| Compound | Space group | System | Functional | Result | expt. |
|---|---|---|---|---|---|
| D022 VPt$_3$ | I4/mmm | uniaxial strain ε = +1.5% along [110] | HSEsol | minimum optical phonon frequency ω$_{min}$ at the Γ point (imaginary modes negative) 106.3 cm-1 | - |
| zinc-blende BeS | F$\bar{4}$3m | uniaxial strain ε = -2% along [110] | LDA | V/N 14 A^3/atom | - |
| As1 Li2 Se4 Tl1 | I-42m, tetragonal | - | MACE-MPA-0 (machine-learned potential) | minimum optical phonon frequency ω$_{min}$ at the Γ point (imaginary modes negative) 27.83 cm-1 | - |
| AlB2-type HfB$_2$ | - | uniaxial strain ε = -1% along [1$\bar{1}$00] | PBEsol | V/N 10 A^3/atom | unstrained HfB2 (P6/mmm): volume 9.90 Å³/atom (diffraction) |
| PtTeSe$_4$ | C2/m | - | rVV10 | minimum optical phonon frequency ω$_{min}$ at the Γ point (imaginary modes negative) 67.32 cm-1 | - |
| RePd8 | I4/mmm | - | optB86b-vdW+SOC | average DOS within approximately ±0.2 eV of the Fermi level 1.123 states/eV per atom | - |
| SrZnGeS$_4$ | I$\bar{4}$ | - | HSE06 | calculated bandgap energy 3.4 eV | SrZnGeS4 (orthorhombic, Fdd2): band gap 3.63 eV |
| B$_3$P$_2$Sb | P3m1 | ε$_{biax}$ = -1.5% in the (0001) plane | PET-OMat-S (machine-learned potential) | strain-induced change in total energy 6.394 meV per atom; average in-plane stress (σ$_{xx}$ + σ$_{yy}$)/2 (tensile > 0) -5.022 GPa | - |